Simulation summary

hexagonal SiC [P6cc] was studied in r²SCAN (remark: without LO-TO splitting), where its highest zone-center phonon frequency equals 1015 cm-1. In experiments on SiC (3C (zinc blende), F-43m), the highest zone-centre phonon is 797.5 cm⁻¹ (292 K, FTIR reflectance).
CaMgAlCN [P3m1] was studied in r²SCAN, where its net magnetic moment equals 0.00 μB/atom.
cubic Hf3TaNi2 [Fd-3m] was studied in r²SCAN, where its net magnetic moment equals 0.00 μB/atom.
Within PBEsol, rhombohedral Sc2HfIr4Al [R-3m] is found to have a volume of 15.8 Å³/atom.
Within r²SCAN, tetragonal CuZnSe2 [I-42d] is found to have a width of the clear window above the lowest plasmon of 0.12 eV, a width of the hyperbolic range of photon energy of 0.00 eV, a chroma C* of 22, a lightness L* of 30, a redness a* of 18 and a yellowness b* of -13.
Within r²SCAN, KGaTe2 [I4/mcm] is found to have a formation energy of -0.85 eV/atom.
orthorhombic CaIn2SnN4 [Pmn2_1] was studied in r²SCAN, where its formation energy equals -0.33 eV/atom.
Within r²SCAN, tetragonal Tl2GaGe2Si2BO12 [I-4] (temperature: 100) is found to have a lattice thermal conductivity along c at 100 K by the Boltzmann equation in r2SCAN of 0.88 W/(m K).
Within r²SCAN, tetragonal PtS [P4_2/mmc] is found to have a formation energy of -0.55 eV/atom. Measurements on it find a formation enthalpy of -81.6 kJ/mol (cooperite).
Within r2SCAN+rVV10, NaCl-type PaC is found to have a shear modulus of 86 GPa and a Young's modulus of 223 GPa.
SrAs2O6 [P-31m] was studied in r²SCAN, where its net magnetic moment equals 0.00 μB/atom.
Within HSE06, orthorhombic ZnGaAlO4 [Imma] is found to have a calculated band gap of 5.08 eV.
monoclinic Ir3Ge2Te [P2_1/m] was studied in Meep, on r2SCAN, where its contrast of the mask's dense lines equals 95.3 % and its mask's difference in best focus between two pitches equals 5.9 nm.
The (001) surface of Ta3As2 [I4/mmm] was studied in r2SCAN+rVV10, where its work function equals 4.59 eV.
KTlRe2O8 [P-1] was studied in HSE06, where its calculated least direct gap equals 4.22 eV.
Within a fit to the RPA's screening (on r2SCAN's bands), trigonal CdSn4Te5 [P3m1] is found to have an inverse range of the screening of 1.14 Å⁻¹.